Calculated properties

- WMoAl10 [P312]: EAM (force field) minimum optical phonon frequency ω_min at the Γ point (imaginary modes negative) 46.42 1/cm
- orthorhombic Ag2Cu2Al [Immm, No. 71]: PBE electronic DOS in a window of about ±0.2 eV centered on the Fermi energy 0.283 states/eV per atom
- tetragonal FeGa3 [P4_2/mnm, No. 136]: PBEsol electron effective mass m* 0.89 mₑ
- trigonal Pd4Au3Ag2Sn3 [P-3m1, No. 164], biaxial ε_∥ = +2.4%, (11-20) plane: r2SCAN average volume per atom 18.0 Å^3/atom
- L12 Pt3Sn: PBE average volume per atom 17.0 Å^3/atom [expt.: volume = 16.00 Å³/atom (diffraction)]
- Ge2SeTe [P4/mmm], at 1.5 GPa: r2SCAN incompressibility 63 GPa [expt.: Ge2SeTe (alloy, R3m) at ambient pressure: bulk modulus = 43 GPa (synchrotron powder XRD in a diamond anvil cell)]
- orthorhombic Ni6GaBi [Pmm2, No. 25]: PET-OMat-S (machine-learned potential) average volume per atom 12.7 Å^3/atom
- 2H-SiC [P63mc], -1.2% uniaxial strain along [1-100]: PBEsol static dielectric constant κ 10.6 [expt.: unstrained SiC (α, wurtzite type, P63mc): static permittivity = 10.2]
- rocksalt LaS, pressure: 0.5 GPa: PBE+SOC electronic DOS in a window of about ±0.2 eV centered on the Fermi energy 0.546 states/eV per atom, avg. Fermi velocity v_F 7.236 10⁵ m/s
- tetragonal HfGeO4 [I-4m2, No. 119]: PBEsol ΔH_f -2.62 eV atom⁻¹
- rhombohedral Mg2AsBr [R3m, No. 160]: PET-MAD-S 1.6 (machine-learned potential) C44 10.04 GPa, VRH Poisson's ratio 0.314, isotropic aggregate V_P 3.978 km/s, aggregate shear-wave velocity V_S 2.073 km/s, elastic Debye temperature θ_D 225.5 K
- Au3NbS2Te2 [Cmm2]: PBEsol calculated band gap E_g 0.00 eV
- monoclinic YSc2N3 [C2/m, No. 12], biaxial ε_∥ = +1%, (001) plane: r2SCAN (remark: without LO-TO splitting) ω_max(Γ) 614 1/cm
- trigonal GeSe2 [P-3m1, No. 164]: LDA average volume per atom 21.3 Å^3/atom
- Al3Ga4As7 [R3m]: LDA electron effective mass m* 0.06 mₑ
- YGaN2 [P3m1], +1.2% biaxial strain in the (0001) plane: HSE06 (remark: doubtful: it includes the strain energy of another functional's geometry) strain energy per atom 1.569 meV/atom
- rhombohedral BaB2ZrO6 [R-3, No. 148], biaxial ε_∥ = -2%, (0001) plane: PBEsol strain energy per atom 6.473 meV/atom, mean in-plane stress (negative in compression) -3.740 GPa
- tetragonal Tl2CrMnCl6 [P4/mmm, No. 123], under uniaxial strain of -3% in the [100] direction: PBE magnetic moment per atom 0.90 μ_B/atom
- rhombohedral InAlO3 [R3, No. 146]: PBE calculated band gap E_g 2.23 eV
- AlN, sheet, -1.6% uniaxial strain along a shortest lattice vector: PBE0@PBE electron affinity χ 1.78 eV
- monoclinic Mg2Zn3O5 [C2/m, No. 12]: PBE electron effective mass m* 0.24 mₑ
- monoclinic TiTa2NbN4 [P2/m, No. 10]: r2SCAN average volume per atom 10.4 Å^3/atom
- rhombohedral MgZnO2 [R3m, No. 160], pressure: 3 GPa: SCAN calculated band gap E_g 2.13 eV [expt.: MgZnO2 (alloy, P63mc): band gap = 4.5 eV (film)]
- Nb2Si3C5 [R3m], at 4 GPa: PBEsol ΔV/V_0 -1.863 %